Calculated properties

β-Li3Sb by HSE06 → calculated band gap 1.17 eV; vs experiment: band gap = 1.25 eV (β)
Ni3Ge (space group Pm-3m), constrained to the Ni3Sn lattice by r²SCAN → calculated band gap 0.00 eV
BeHgS2 (space group R3m), under uniaxial strain of +2.4% in the [0001] direction by PBEsol → calculated band gap 0.56 eV
zircon-type LuPO4 (space group I41/amd), at a pressure of 3 GPa by PBE → calculated band gap 5.91 eV; vs experiment: LuPO4 (I41/amd) at ambient pressure: band gap = 8.27 eV (approximate value)
InP, (111) in-plane biaxial strain of +1% by PBEsol → calculated band gap 0.42 eV; vs experiment: unstrained InP (zincblende, F-43m): band gap = 1.34 eV (300 K, direct)
NaCl, (001) in-plane biaxial strain of -0.75% by GW (G0W0@PBE) → calculated band gap 8.13 eV; vs experiment: unstrained NaCl (NaCl structure, Fm-3m): band gap = 8.5 eV (approximate value)
tetragonal GeO2, (001) in-plane biaxial strain of +0.75% by HSE06@PBE → calculated band gap 3.33 eV; vs experiment: unstrained GeO2 (rutile, P42/mnm): band gap = 4.6 eV
W2Al3 (space group I4/mmm) by LDA (VWN) → calculated band gap 0.00 eV
ZnSe, at a pressure of 1 GPa by HSE06@PBE → calculated band gap 2.44 eV; vs experiment: ZnSe (cubic, F-43m) at ambient pressure: band gap = 2.6 eV
beta-Sn, (001) in-plane biaxial strain of -1.6% by revPBE → calculated band gap 0.00 eV; vs experiment: unstrained Sn (I41/amd): band gap = 0 eV (a metal, no gap)
Rb2PdC2 (space group P-3m1), constrained to the K2PdC2 lattice by GLLB-SC → calculated band gap 3.57 eV; vs experiment: Rb2PdC2 (P-3m1): optical gap = 2.77 eV (at the absorption edge's inflection point, at an unstated temperature, by diffuse reflectance, on a powder)
Nb, under uniaxial strain of -1% in the [110] direction by TPSS → calculated band gap 0.00 eV; vs experiment: unstrained Nb (Im-3m): band gap = 0 eV (a metal, no gap)
AlH3 (space group R-3c), at 4.5 GPa by HSE06@PBE → calculated band gap 3.86 eV; vs experiment: AlH3 (R-3c) at ambient pressure: optical gap = 3.72 eV (powder, UV-vis diffuse reflectance absorption edge)
VZrC2 (space group P-6m2) by PBEsol → calculated band gap 0.00 eV
ceria (CeO2) (space group Fm-3m), -1% uniaxial strain along [111] by HSE06 → calculated band gap 3.60 eV; vs experiment: unstrained CeO2 (Fm-3m): band gap = 3.2 eV (bulk)
BN (space group F-43m), [001] axis strained by +3.6%, remaining dimensions unchanged by GW (G0W0@PBE) → calculated band gap 5.67 eV; vs experiment: unstrained BN (cubic, F-43m): band gap = 6.0 eV (uncertainty 0.5 eV, X-ray emission spectra)